First-principles data

We ran HSE06 on RbPN2 (space group Fd-3m) and found that its computed minimum direct band gap is 4.426 eV. We ran evGW0@r²SCAN on chalcopyrite silver indium telluride (-2.4% biaxial strain parallel to (100)) and found that its computed minimum direct band gap is 0.927 eV. When unstrained AgInTe2 (I-42d) is measured, the smallest direct gap is 1.12 eV (300 K, absorption). We ran optB86b-vdW on Fr<sub>2</sub>PdH<sub>6</sub> (space group No. 225) (pressurized to 4 GPa) and found that its computed minimum direct band gap is 2.965 eV. We ran LDA on ordered AlP<sub>0.5</sub>Sb<sub>0.5</sub> (space group No. 160) (at the lattice parameters of Ga<sub>2</sub>PSb) and found that its computed minimum direct band gap is 0.600 eV. We ran HSEsol on MgLaCuP2 (space group P3m1) (on the lattice of MgYCuP2) and found that its computed minimum direct band gap is 1.636 eV. We ran HSE06 on Ba<sub>3</sub>BrCl<sub>5</sub> (space group No. 38) and found that its computed minimum direct band gap is 5.737 eV. When Sc3CuO6 (space group P-1) is calculated with HSE06, the computed minimum direct band gap is 2.365 eV. When palmierite-type Ba<sub>3</sub>P<sub>2</sub>O<sub>8</sub> is calculated with HSE06, the computed minimum direct band gap is 7.064 eV. We ran DD-r²SCANH on ZrPtGe (space group F-43m) (-3% biaxial strain in the (001) plane) and found that its computed minimum direct band gap is 2.302 eV. When Sr<sub>2</sub>ThLi<sub>2</sub>Se<sub>5</sub> (space group No. 12) is calculated with DD-RSH-CAM, the computed minimum direct band gap is 2.765 eV. We ran LDA on half-Heusler ZrRhBi (-1% biaxial strain parallel to (001)) and found that its computed minimum direct band gap is 1.053 eV. We ran PBEsol on magnesium hexafluorotitanate (space group No. 225) (at the lattice parameters of MgZrF<sub>6</sub>) and found that its computed minimum direct band gap is 4.516 eV. When potassium yttrium tetrafluoride (space group No. 123) is calculated with evGW0@PBEsol, the computed minimum direct band gap is 10.97 eV. When titania (space group No. 14) is calculated with HSE06, the computed minimum direct band gap is 5.003 eV. Experiment gives TiO2 (anatase, I41/amd) a smallest direct gap of 3.98 eV (experiment quoted from earlier work). When HfGe3O8 (space group Pm) is calculated with r²SCAN50, the computed minimum direct band gap is 8.719 eV. We ran rev-vdW-DF2 on Ba<sub>3</sub>SrNb<sub>2</sub>O<sub>9</sub> (space group No. 164) and found that its computed minimum direct band gap is 3.062 eV. We ran MGGAC on gamma-indium monoselenide (pressurized to 4 GPa) and found that its computed minimum direct band gap is 1.747 eV. When InSe (rhombohedral, R3m) at ambient pressure is measured, the smallest direct gap is 1.35 eV. We ran HSE12 on CdHgSeTe (space group No. 160) ((0001) plane strained biaxially by +3%, remaining dimensions unchanged) and found that its computed minimum direct band gap is 0.414 eV, its strain energy is 17.93 meV per atom and its average in-plane stress (σ<sub>xx</sub> + σ<sub>yy</sub>)/2 (tensile > 0) is 2.796 GPa. We ran HSE06+D3(BJ) on TiSnPtS<sub>6</sub> (space group No. 156) (at the lattice parameters of HfSnPtS<sub>6</sub>) and found that its computed minimum direct band gap is 0.991 eV. When zinc-blende ZnS (-0.5% biaxial strain parallel to (111)) is calculated with HSE06, the computed minimum direct band gap is 3.412 eV. In experiments on unstrained ZnS (cubic, F-43m), the band gap is 3.8 eV (single crystal). We ran HSE06 on lithium telluride (space group No. 129) and found that its computed minimum direct band gap is 3.098 eV. When MgBeGe<sub>2</sub>P<sub>4</sub> (space group No. 82) is calculated with HSE06, the computed minimum direct band gap is 2.018 eV. We ran r²SCAN-L on aluminium niobate (space group No. 216) and found that its computed minimum direct band gap is 5.198 eV. We ran DD-PBE0 on HfTiN<sub>2</sub>O (space group No. 107) and found that its computed minimum direct band gap is 2.349 eV.